Simulation summary

r²SCAN+rVV10 gives In₃NbS₆ (P1) an energy of formation of -0.9 eV/atom.
r²SCAN predicts that V3Fe3Sn4 (Cm) has an energy of formation of 0.0 eV/atom.
When FeF3 (R-3c) is measured, the volume is 12.98 Å³/atom (diffraction). r²SCAN+U gives FeF3 (P21/m) a volume of 14 Å³/atom.
HSE gives MgScZrN₃ (Cmcm) a theoretical band gap of 1.3 eV.
r²SCAN+U+rVV10, by a search for non-collinear orders gives CaCu₂MnTc₄O₁₂ (Immm) a net moment with spins free to turn of 2.48 μB per formula unit.
r²SCAN predicts that the MnIrAl₂(110) surface (P4/mmm) has a work function of 4.7 eV.
r²SCAN predicts that Ta₂₀Os₇Au₃ (Amm2) has a volume of 17 Å³/atom.
r²SCAN predicts that SrCrTiO₆ (P1̄) has an energy of formation of -2.7 eV/atom.
When Co2P2O7 (C2/m) is measured, the volume is 11.36 Å³/atom (298 K, diffraction). r²SCAN+U gives α-dicobalt diphosphate a volume of 11 Å³/atom.
r²SCAN+rVV10 predicts that NiP₂Se₇ (P2₁2₁2₁) has a density of 4.61 g/cm³, an energy above competing phases of 37 meV/atom and a cohesive energy of 3.21 eV/atom.
r²SCAN gives CaZrAs (Cmme) a net moment of 0.0 μB/atom.
r²SCAN gives LiNdCu₂O₄ (P4/mmm) an energy of formation of -1.8 eV/atom.